Calculated properties

[LAK] Nb2AsP (Cm), +1.5% uniaxial strain along [001]: DOS near EF (about ±0.4 eV) = 0.239 states/eV per atom
[DFT-r2SCAN] La2Cu2PbSn (P-6m2), (0001)-plane biaxial strain: +1.6%: cell volume per atom = 25.9 Å3/atom
[DFT-PBEsol] HgCd5S4Te2 (P3m1): lowest optical phonon frequency at Γ (imaginary shown as negative) = 14.74 cm-1
[r2SCAN+D3(BJ)] C22H18N2O2S4 (P21/c): cell volume per atom = 10.9 Å3/atom; vs lab value: volume = 11.51 Å³/atom (298 K, diffraction)
[DFT-r2SCAN] Y3Au2Al7 (R-3m): calculated density = 6.114 g cm⁻³, mean nearest-neighbor separation = 2.791 Å, lattice constant a = 5.537 Å, c-axis length = 26.07 Å, mean distance between the gold site and the 6 closest atoms = 2.682 Å
[DFT-r2SCAN] Zn2SeO (P-4m2) (remark: doubtful): reciprocal of the direction-averaged inverse hole effective mass = 0.663 m0
[optB88-vdW] RuCu (Pm-3m): formation enthalpy = 0.46 eV per atom
[MACE-MPA-0 (machine-learned potential)] Ti4WN5 (I4/mmm): Voigt–Reuss–Hill shear modulus = 112.3 GPa, E_VRH = 296.0 GPa, single-crystal elastic constant C11 = 446.9 GPa, single-crystal elastic constant C12 = 269.1 GPa, single-crystal elastic constant C13 = 118.5 GPa, single-crystal elastic constant C33 = 527.0 GPa
[PET-MAD-S 1.6 (machine-learned potential)] HfZr2Ag (P4/mmm), (110)-plane biaxial strain: +1%: E_strain = 0.998 meV/atom, average in-plane stress (σxx + σyy)/2 (tensile > 0) = 0.775 GPa
[DFT-PBEsol] ordered Mg0.25Cd0.25Zn0.5O (R3m), (11-20)-plane biaxial strain: +2% (remark: doubtful: the gap is so narrow that the bands may be inverted): effective mass of electrons = 0.12 m0
[GW (G₀W₀@PBE)] NaNCO (R3m), 4 GPa: calculated minimum vertical band gap = 7.970 eV
[MACE-MPA-0 (machine-learned potential)] KNaTl2Cl8 (I-4), -1% uniaxial strain along [100]: cell volume per atom = 31.2 Å3/atom
[rev-vdW-DF2] In5B2N5P2 (R3m): cell volume per atom = 14.4 Å3/atom
[optPBE-vdW] U4Te3O4 (I4/mmm), ε_[001] = +1.5%, uniaxial: maximum spin magnetic moment on a single atom = 2.483 μ_B
[vdW-DF3-opt1] LaAu6Si2 (P4/mmm), (001)-plane biaxial strain: +1.6%: DOS near EF (about ±0.2 eV) = 0.384 states/eV per atom
[BEEF-vdW] Pd8Sn2Bi (C2/m), ε_[100] = +1.6%, uniaxial: DOS near EF (about ±0.4 eV) = 0.447 states/eV per atom
[DFT-HSE06] tetragonal WO3 (P4/ncc), ε_[001] = +1.5%, uniaxial: calculated electronic band gap = 2.22 eV; vs lab value: unstrained WO3 (P21/c): band gap = 2.7 eV
[PET-MAD-S 1.6 (machine-learned potential)] BeZn5S4Te2 (P3m1) (remark: without LO-TO splitting): top zone-centre optical mode = 580 cm-1
[DD-PBE0] K2O (P42/mnm): calculated electronic band gap = 2.76 eV
[rVV10] C20H12N4S4 (C2/c) (remark: doubtful: the cell isn't fully relaxed): lowest optical phonon frequency at Γ (imaginary shown as negative) = 23.28 cm-1
[DFT-PBEsol] TiFeN (P4/nmm), AFM ↑↓↑↓: calculated electronic band gap = 0.00 eV
[DFT-r2SCAN] Al2Se3 (Pna21), 3 GPa: lattice constant a = 6.398 Å, unit-cell edge length b = 11.03 Å, c-axis length = 11.79 Å, calculated density = 4.643 g cm⁻³, mean nearest-neighbor separation = 2.399 Å, shortest Se–X distance (X in the first shell) = 2.332 Å; vs lab value: Al2Se3 (α) at ambient pressure: density = 3.9 g/cm³ (300 K)
[HISS] C4H16Cl4FeN2 (P21/c): maximum spin magnetic moment on a single atom = 3.601 μ_B
[DFT-PBEsol] CaPt2AlSn (P4/nmm): calculated electronic band gap = 0.00 eV
[DFT-r2SCAN] Co3IrGe4 (C2/m): lattice constant a = 11.76 Å, unit-cell edge length b = 3.734 Å, c-axis length = 5.077 Å, calculated density = 9.946 g cm⁻³, mean nearest-neighbor separation = 2.399 Å, angle β between the conventional lattice vectors a and c = 98.79 °
[DFT-PBEsol] rutile SnO2 (P42/mnm): calculated density = 6.844 g cm⁻³, mean nearest-neighbor separation = 2.067 Å, lattice constant a = 4.771 Å, c-axis length = 3.213 Å, minimum distance from Sn to any other atom = 2.067 Å; vs lab value: density = 6.99 g/cm³ (cassiterite, pure material), a = 4.738, c = 3.188 Å (rutile, 299 K, X-ray diffraction)
[DFT (LDA)] La3Ga (P4/mmm) (remark: without LO-TO splitting): top zone-centre optical mode = 137 cm-1
[DFT-PBEsol] MoNi3 (R-3m): K0 = 228 GPa
[DFT-PBEsol] RbCaVI2Cl4 (C2), ISPIN = 1: lattice constant a = 7.034 Å, unit-cell edge length b = 11.54 Å, c-axis length = 7.336 Å, calculated density = 3.220 g cm⁻³, mean nearest-neighbor separation = 2.574 Å
[DFT-PBEsol] willemite-type Zn2GeO4, ε_[0001] = -3%, uniaxial (remark: without LO-TO splitting): top zone-centre optical mode = 779 cm-1; vs lab value: unstrained Zn2GeO4 (R-3): highest zone-centre phonon = 802 cm⁻¹ (micro-Raman)
[MACE-MPA-0 (machine-learned potential)] Zr6MnAu (Cmmm): E − E(I4/mmm ordering) = -12.38 meV/atom
[DFT-PBEsol] Cs2PdS2 (Immm): calculated minimum vertical band gap = 1.435 eV